zircon-type ZrSiO4, -1.5% (001) biaxial strain by PBEsol -> average volume per atom 10.7 Å³/atom [lab value: unstrained ZrSiO4 (I41/amd): volume 10.86 Å³/atom (diffraction)]
B2 ScAl, +1.5% (111) biaxial strain by PBE -> average volume per atom 20.1 Å³/atom
magnesium aluminate spinel (Fd-3m), at a pressure of 1.5 GPa by LDA (VWN) -> calculated E_g 5.31 eV
body-centered cubic silver by PBEsol -> average volume per atom 17.0 Å³/atom [lab value: Ag (Fm-3m): volume 17.05 Å³/atom (293 K, diffraction)]
monoclinic LaY5O9 (Cm), +1.6% (001) biaxial strain by PET-OMAD-S (machine-learned potential) -> energy relative to the unstrained structure 5.405 meV atom⁻¹, mean in-plane stress (negative in compression) 3.742 GPa
trigonal ZrSiC2 (P3m1) by SevenNet-0 (machine-learned potential) -> lowest zone-centre optic mode frequency (negative when imaginary) 51.82 1/cm
NbMoS4, nanosheet by PBE -> unit-cell parameter a 3.277 Å, cell parameter along the b axis 5.680 Å, average distance from each atom to its closest neighbor 2.431 Å, geometric thickness (center to center of the outermost atoms) 3.126 Å, distance from niobium to the closest atom in its first coordination shell 2.456 Å, maximum distance from Nb to its first-shell neighbors 2.478 Å
cubic AgCo4InS8 (F-43m), at a pressure of 4 GPa by PBE -> average volume per atom 16.4 Å³/atom
CsCl-type TaMo, +0.5% (111) biaxial strain by EAM (force field) (remark: without LO-TO splitting) -> highest Γ-point phonon frequency 177 1/cm
ZrMo3N4 (P2/m) by BLYP (remark: without LO-TO splitting) -> highest Γ-point phonon frequency 562 1/cm
monoclinic ordered Sn0.5Ge0.5 (P2) by LAK (remark: doubtful: it includes the strain energy of another functional's geometry) -> formation energy per atom 0.46 eV/atom
MgCu2SnS4 (I-4) by PBE+D3(BJ) -> m_h* (harmonic average over directions) 0.353 mₑ